Calculated properties

Q: What does WC give for ordered MgSn$_{0.5}$Ge$_{0.5}$As$_{2}$ (I$\bar{4}$, tetragonal)?
A: The formation enthalpy is -0.25 eV atom⁻¹.

Task: estimate the rVV10 result for Hf$_{2}$SnSSe$_{5}$ (P3m1, trigonal) (under uniaxial strain of +1.6% in the [11$\bar{2}$0] direction).
Answer: lowest ω$_{opt}$(Γ) (< 0 if imaginary) 17.02 cm-1

Q: What does MACE-MPA-0 (machine-learned potential) give for Y$_{3}$LuB$_{4}$ (Cm, monoclinic) (+1.6% biaxial strain parallel to (001)) (remark: without LO-TO splitting)?
A: The ω$_{max}$(Γ) is 857 cm-1.

Task: estimate the HSE06 result for tetragonal double perovskite WCdSr2O6 (I4/m) (pressurized to 6 GPa).
Answer: calculated minimum direct band gap 4.627 eV

Q: What does LDA give for Pb5HgSe3Te3 (P3m1)?
A: The formation enthalpy is -0.36 eV atom⁻¹.

Q: What does PBEsol+DMFT give for Ta$_{2}$RuV$_{2}$N$_{5}$ (P3m1, trigonal)?
A: The maximum long-time d-shell magnetic moment in the paramagnetic phase is 0.390 Bohr magnetons, the largest instantaneous d-shell magnetic moment is 1.729 Bohr magnetons and the ratio of the quasiparticle effective mass to the band mass is 1.279.

Task: estimate the PBEsol result for Pb$_{2}$MgSSe$_{2}$ (Imm2, orthorhombic).
Answer: polycrystalline transverse sound velocity 1.965 km/s and elastic Debye temperature θ$_{D}$ 223.8 K

Q: What does r2SCAN+D3(BJ)-ATM give for Ba$_{3}$Br$_{2}$Cl$_{4}$ (Amm2, orthorhombic)?
A: The formation enthalpy is -2.89 eV atom⁻¹.

Task: estimate the SevenNet-l3i5 (machine-learned potential) result for SrZnOTe (P6$_{3}$mc, hexagonal).
Answer: atomic volume 24.0 Å3/atom

Q: What does PBEsol give for GaAl$_{2}$As$_{3}$ (P31m, trigonal)?
A: The formation enthalpy is -0.39 eV atom⁻¹.

Task: estimate the B1WC result for cristobalite-type aluminium orthophosphate (I$\bar{4}$, tetragonal) (-2% biaxial strain parallel to (001)).
Answer: atomic volume 15.4 Å3/atom
Experiment gives unstrained AlPO4 (P3121) a volume of 12.86 Å³/atom (diffraction).

Q: What does r²SCAN give for Al$_{2}$Te$_{3}$Se$_{2}$ (Cm, monoclinic)?
A: The average distance between Se and its 3 nearest neighbours is 2.706 Å and the average distance between Te and its 3 nearest neighbours is 2.708 Å.

Task: estimate the PBEsol result for ordered ZnS$_{0.5}$Te$_{0.5}$ (P$\bar{4}$m2, tetragonal) (under uniaxial strain of +0.8% in the [001] direction).
Answer: ΔE vs. the undeformed cell 0.141 meV per atom and uniaxial normal stress (compression negative) 0.394 GPa

Q: What does LDA give for Mg3ZnO4 (P3m1) (+0.75% biaxial strain in the (0001) plane)?
A: The atomic volume is 11.7 Å3/atom.

Q: What does DD-RSH-CAM give for alpha-dilithium oxide (under uniaxial strain of -0.5% in the [001] direction) (remark: doubtful: differences from other cells or methods may come from unequal k-meshes, smearings or other settings)?
A: The calculated energy band gap is 8.87 eV.
Experimentally, unstrained Li2O (Fm-3m) has a band gap of 8.0 eV (single crystal).

Q: What does HSE06 give for BaLaNO (R3m) (+1.5% biaxial strain in the (10-10) plane, other dimensions held)?
A: The calculated energy band gap is 2.06 eV.

Q: What does LDA give for Ca$_{4}$LaY$_{3}$Zn$_{4}$ (Cm, monoclinic) (remark: doubtful: it includes the strain energy of another functional's geometry)?
A: The E$_{mix}$ (ref. CaLaZn and CaYZn, both I4mm) is 6.385 meV per atom.

Q: What does r²SCAN give for Y$_{3}$ZnCu$_{2}$ (P4/mmm, tetragonal)?
A: The theoretical density is 5.944 g/cm^3, the average nearest-neighbour interatomic distance is 3.008 Å, the cell parameter a is 3.490 Å, the c lattice constant is 10.53 Å and the average nearest-neighbor distance at the 8-coordinate Zn site is 3.072 Å.

Task: estimate the rev-vdW-DF2 result for tellurium disulfide (TeS$_{2}$) (C2, monoclinic) ((100) plane strained biaxially by +3.6%, remaining dimensions unchanged) (remark: doubtful: it relaxed to a cell whose proportions differ from the given one's by over 8%).
Answer: calculated minimum direct band gap 0.880 eV

Q: What does HISS give for LaTaNbIr$_{2}$ (F222, orthorhombic)?
A: The calculated energy band gap is 0.00 eV.

Q: What does r²SCAN give for Co$_{3}$PtN (Pm$\bar{3}$m, cubic) (-1% biaxial strain parallel to (001)) (remark: without LO-TO splitting)?
A: The ω$_{max}$(Γ) is 641 cm-1.

Task: estimate the r²SCAN result for lanthanum monoxide (LaO) (Fm$\bar{3}$m, cubic).
Answer: atomic volume 17.0 Å3/atom

Task: estimate the HSE06 result for ordered Cd$_{0.25}$Mg$_{0.75}$O (P$\bar{4}$m2, tetragonal).
Answer: calculated minimum direct band gap 3.241 eV, modulus of rigidity (Hill average) 40.13 GPa, E$_{Hill}$ 108.3 GPa, elastic modulus C$_{11}$ 196.0 GPa, elastic modulus C$_{12}$ 56.19 GPa and elastic modulus C$_{13}$ 109.0 GPa

Q: What does r²SCAN give for ordered Cs$_{0.5}$Rb$_{0.5}$AuO$_{2}$ (Amm2, orthorhombic)?
A: The lowest ω$_{opt}$(Γ) (< 0 if imaginary) is 53.03 cm-1.